{"compound": "Fe2CoPd", "space_group": "P4/mmm", "system": "(110) surface, 3.9 Å film", "method": "LDA", "work function [eV]": 4.87}
{"compound": "(10-10) ScAgGe surface", "space_group": "P-62m", "system": "slab thickness = 9.8 Å", "method": "GGA-PBE", "work function [eV]": 4.06}
{"compound": "(010) PtNiSi2 surface", "space_group": "Pmc2_1", "system": "slab thickness = 17.6 Å", "method": "r2SCAN+rVV10+SOC", "work function [eV]": 4.80}
{"compound": "(010) IrPtGe2 surface", "space_group": "Pmc2_1", "system": "slab thickness = 6.3 Å", "method": "GGA-PBE", "work function [eV]": 4.68}
{"compound": "NiZnSn2", "system": "slab model of the (10-10) surface, ~7 Å thick", "method": "vdW-DF-C09", "work function [eV]": 4.13}
{"compound": "HfTe3", "system": "neutral vacancy on the Hf sublattice (V_Hf) in a sheet, cell size N_atoms = 32", "method": "GGA-PBEsol", "work function [eV]": 4.93}
{"compound": "(10-10) CoCuSn2 surface", "space_group": "P-3m1", "system": "slab thickness = 3.4 Å", "method": "GGA-PBE", "work function [eV]": 4.44}
{"compound": "(11-20) ordered AlP0.5As0.5 surface", "space_group": "R-3m", "system": "slab thickness = 9.1 Å", "method": "r²SCAN", "work function [eV]": 4.80}
{"compound": "2H-TaS2", "system": "2D sheet, 5 monolayers", "experimental value": "TaS2 (P63/mmc): work function = 5.6 eV", "method": "SCAN", "work function [eV]": 6.15}
{"compound": "(110) NbAs surface", "space_group": "I4_1md", "system": "slab thickness = 3.6 Å", "method": "GGA-PBEsol", "work function [eV]": 4.35}
{"compound": "ZrSe3", "space_group": "P2_1/m", "system": "2D sheet, 2 monolayers", "method": "GGA-PBE", "work function [eV]": 5.16}
{"compound": "(100) Ti3MoSi2C6 surface", "space_group": "C2", "system": "slab thickness = 9.7 Å", "method": "r2SCAN+D3(BJ)", "work function [eV]": 3.90}
{"compound": "MgNiO2", "space_group": "R-3m", "system": "(11-20) surface, 7.5 Å film", "method": "GGA-PBE", "work function [eV]": 3.97}
{"compound": "(010) Ti2PtNiSi2 surface", "space_group": "Pmc2_1", "system": "slab thickness = 21.7 Å", "method": "GGA-PBE", "work function [eV]": 4.07}
{"compound": "Ti3SeS2", "space_group": "Cm", "system": "(010) surface, 4.9 Å film", "method": "r²SCAN", "work function [eV]": 3.85}
{"compound": "ZrCoH3", "space_group": "Cmcm", "system": "(100) surface, 5.3 Å film", "method": "GGA-PBE", "work function [eV]": 3.60}